Within GGA-PBE, fluorite-type CoSi2 [Fm-3m] (+1.2% biaxial strain in the (001) plane) is found to have a lowest zone-centre optic mode frequency (negative when imaginary) of 310.0 1/cm.

CuAl [#221] was studied in SCAN, where its atomic volume equals 13 Å3/atom. In the lab, CuAl (C2/m) shows a volume of 14.03 Å³/atom (diffraction).

Within GGA-PBE, ilmenite-type manganese metagermanate (+2.4% (0001) biaxial strain, out-of-plane dimension fixed) is found to have a highest spin magnetic moment among all atomic sites of 4.787 μ_B. Measurements on unstrained MnGeO3 (R-3) find an ordered moment of 4.6 μB (for Mn, 4.2 K, time-of-flight neutron powder diffraction).

W₂CGe [#166] was studied in PET-OMAD-S (machine-learned potential) (remark: doubtful: it relaxed to a cell whose proportions differ from the given one's by over 8%), where its formation energy per atom equals 0.1 eV per atom.

IrPd2NiGe4 [Pm] was studied in MACE-MPA-0 (machine-learned potential), where its bulk modulus B equals 131 GPa.

α-quartz silica (ε_[0001] = -3.6%, uniaxial) was studied in GGA-PBE, where its static relative permittivity equals 5. Experiment gives unstrained SiO2 (quartz, P3121) a static permittivity of 4.3 (static).

Within GGA-PBE, NiAsS₃ [#12] is found to have a N(E) within ~0.2 eV of EF of 0.534 states/eV per atom.

Within WC, Al₃Cu [#12] is found to have a N(E) within ~0.2 eV of EF of 0.348 states/eV per atom and an avg. Fermi velocity vF of 11.01 10⁵ m/s.